formula & symmetry & method & remark & result & measured \\
\hline
LuCuO₂ & R3̄m & MACE-MPA-0 (machine-learned potential) & without LO-TO splitting & ω_max(Γ) 624 cm-1 & - \\
MnBr2 & P63mc & EV93 & - & theoretical Eg 1.89 eV & MnBr2 (P-3m1): band gap 5.1 eV (film, 2 layers, 1.7 K, scanning tunnelling spectroscopy) \\